Within SevenNet-0 (machine-learned potential), La6N2O2Se3S [Cm] is found to have a formation energy from the elements of -2.35 eV per atom.

Within GGA-PBEsol, Ni2AuCd [P4/mmm] (-1% strain applied along the [100] axis) (remark: without LO-TO splitting) is found to have a top zone-centre optical mode of 232 cm⁻¹.

Na2TiCrTe4 [P2/m] was studied in r²SCAN+rVV10, where its near-EF spin polarization equals 99.95 % and its largest on-site spin moment equals 3.430 μB.

Experiment gives unstrained PdCoO2 (delafossite, R-3m) a highest zone-centre phonon of 730 cm⁻¹ (single crystal). Within HSE, PdCoO2 delafossite (+1.5% strain applied along the [1-100] axis) (remark: without LO-TO splitting) is found to have a top zone-centre optical mode of 751 cm⁻¹.

Within GGA-PBEsol, Ca2SbI [R-3m] is found to have a softest optical mode frequency at q = 0 (negative if unstable) of 51.88 cm⁻¹, an average high-frequency dielectric constant of 7.255 and a mean long-wavelength refractive index of 2.693.

Within r²SCAN+SOC, Mg3PBrI2 [Pm] is found to have an effective mass of electrons of 0.28 mₑ.

Within PET-OMAD-S (machine-learned potential), Ga5PSb4 [Cm] is found to have a softest optical mode frequency at q = 0 (negative if unstable) of 46.88 cm⁻¹.

Within r²SCAN, Y3Co2Ga [P4/mmm] (-0.75% biaxial strain in the (001) plane) (remark: without LO-TO splitting) is found to have a top zone-centre optical mode of 187 cm⁻¹.